Simulation summary

Within r2SCAN+U, the copper nickel fluoride Cu$_2$NiF$_6$ (space group No. 15) is found to have a computed band-gap energy of 2.81 eV. CsAg2OsBr8 (space group P-1) was studied in HSE06, where its computed band-gap energy equals 0.00 eV. Rb3Na2AgF9 (space group C2/m) was studied in HSE06, where its computed band-gap energy equals 0.19 eV. Within HSE06, Hg$_3$SeS$_2$ (space group No. 9) is found to have a computed band-gap energy of 0.17 eV. Sn$_2$TeS$_3$ (space group No. 12) was studied in HSE06, where its computed band-gap energy equals 1.06 eV. Pt$_5$Cu$_3$ intermetallic (space group No. 1) was studied in r2SCAN, where its computed band-gap energy equals 0.00 eV. MgFeSi₂O₆ (space group C2/c) was studied in HSE06, where its computed band-gap energy equals 3.47 eV. Within r2SCAN, the europium gold germanide EuAuGe (space group No. 44) is found to have a computed band-gap energy of 0.00 eV. Within HSE06, MnRhAsO (space group No. 129) is found to have a computed band-gap energy of 0.00 eV. Within HSE06, the strontium tungsten oxide Sr$_2$WO$_5$ (space group No. 15) is found to have a computed band-gap energy of 3.86 eV. Measurements on Sr2WO5 (Pna21) find a band gap of 4.0 eV (powder, UV-vis diffuse reflectance). the strontium bismuth tantalum oxide SrBi$_2$Ta$_2$O$_9$ (space group No. 36) was studied in HSE06, where its computed band-gap energy equals 3.58 eV. In experiments on SrBi2Ta2O9 (Cmc21), the band gap is 3.94 eV (photoconductivity). SrFeO3 (space group C2/m) was studied in HSE06, where its computed band-gap energy equals 3.78 eV. In experiments on SrFeO3 (Pm-3m), the band gap is 0.0 eV (film, ellipsometry).